{"compound": "Ba2Zr3S8(31-2) surface", "space_group": "C2/m", "method": "r2SCAN+rVV10", "surface energy [J/m2]": 0.52}
{"compound": "ordered MoTe1.5Se0.5(0001) surface", "space_group": "P3m1", "system": "against: water", "method": "r2SCAN+rVV10", "remark": "edges about 0.4 eV higher on a face of like energy", "semilocal ionisation energy [eV]": 5.06, "semilocal electron affinity [eV]": 4.39}
{"compound": "Mn3Al5", "space_group": "I4/mmm", "method": "DFT (r2SCAN)", "largest atomic moment [μB]": 3.16, "magnetisation [T]": 0.29, "size of the spin polarisation at Fermi level [%]": 24, "lead of parallel spins over the best other order [meV per magnetic atom]": -41}
{"compound": "Rb4AuI3", "space_group": "Cmmm", "method": "r2SCANh", "formation energy [eV/atom]": -1.38}
{"compound": "LuGaO3", "space_group": "P63/mmc", "experimental value": "LuGaO3 (phase not stated): density 8.8 g/cm³", "method": "DFT (r2SCAN)", "density [g/cm³]": 8.16, "energy above competing phases [meV/atom]": 36, "cohesive energy [eV/atom]": 6.11}
{"compound": "RhPtBe2", "space_group": "Fm-3m", "method": "DFT (r2SCAN)", "shear modulus [GPa]": 125, "Young's modulus [GPa]": 319}
{"compound": "Cu17Ag23", "space_group": "P1", "method": "DFT (r2SCAN)", "density [g/cm³]": 9.92, "energy above competing phases [meV/atom]": 111, "cohesive energy [eV/atom]": 3.19, "states at Fermi level [per eV per atom]": 0.26}
{"compound": "Ca3SnTe4(210) surface", "space_group": "P4/mmm", "method": "DFT (r2SCAN)", "surface energy [J/m2]": 0.44}
{"compound": "Sc5PS4", "space_group": "Immm", "method": "r2SCAN+rVV10", "formation energy [eV/atom]": -2.09}
{"compound": "bismuth magnesium titanate", "space_group": "R3", "method": "DFT (r2SCAN)", "net magnetic moment [μB/atom]": 0.00}
{"compound": "TcCo2Ga4(01-15) surface", "space_group": "R-3m", "method": "DFT (r2SCAN)", "remark": "on (01−15), next to Co", "barrier to splitting adsorbed CH4 in r2SCAN [eV]": 1.03, "barrier to splitting gaseous CH4 in r2SCAN [eV]": 0.947, "transition-state energy for splitting CH4 in r2SCAN [eV]": 0.95}
{"compound": "Ag2GeSe2S", "space_group": "Cmc21", "system": "Ni(i)", "method": "r2SCAN+rVV10, against HSE06's band edges", "defect's donor level, below the conduction-band bottom [eV]": 0.70, "defect's deepest level, from the nearer band edge [eV]": 0.36}
{"compound": "Ba2NiScPO3", "space_group": "P4/nmm", "method": "DFT (r2SCAN)", "shear modulus [GPa]": 48, "Young's modulus [GPa]": 123}
{"compound": "Li3BiTe3", "space_group": "R-3", "method": "r2SCAN+rVV10", "volume [Å³/atom]": 28.6}
{"compound": "Ca7V3N9(100) surface", "space_group": "P21/m", "method": "DFT (r2SCAN)", "surface energy [J/m2]": 1.25}
{"compound": "GaSiO3", "space_group": "P-31m", "method": "DFT (r2SCAN)", "depth of the self-trapped electron's level [eV]": 1.33, "electron self-trapping energy [eV]": 0.11}
{"compound": "FeAs3O6", "space_group": "Cmc21", "method": "r2SCAN+U", "remark": "the magnetic order is undecided", "largest atomic moment [μB]": 3.69, "magnetisation [T]": 0.37, "lead of parallel spins over the best other order [meV per magnetic atom]": 0.0}
{"compound": "Zr2Zn2In", "space_group": "P4/mbm", "method": "DFT (r2SCAN)", "formation energy [eV/atom]": -0.37}
{"compound": "Cu2MgSiTeSe3", "space_group": "Pmn21", "method": "hybrid DFT (HSE06)", "calculated band gap [eV]": 1.79}
{"compound": "GdPd3", "space_group": "Pm-3m", "method": "DFT (r2SCAN)", "density [g/cm³]": 11.34, "energy above competing phases [meV/atom]": -156, "cohesive energy [eV/atom]": 4.93, "states at Fermi level [per eV per atom]": 0.26}
{"compound": "ThOTe", "space_group": "P4/nmm", "experimental value": "volume 21.47 Å³/atom (diffraction)", "method": "DFT (r2SCAN)", "volume [Å³/atom]": 24.4}
{"compound": "Li2SrCoO4", "space_group": "I-42m", "method": "DFT (r2SCAN)", "calculated band gap [eV]": 1.26}
{"compound": "Ba2BiInS5", "space_group": "Cmc21", "method": "r2SCAN+rVV10", "shear modulus [GPa]": 23, "Young's modulus [GPa]": 60}
{"compound": "indium titanate", "space_group": "Pnma", "method": "hybrid DFT (HSE06)", "calculated least direct gap [eV]": 3.71, "calculated band gap with spin-orbit coupling [eV]": 3.69}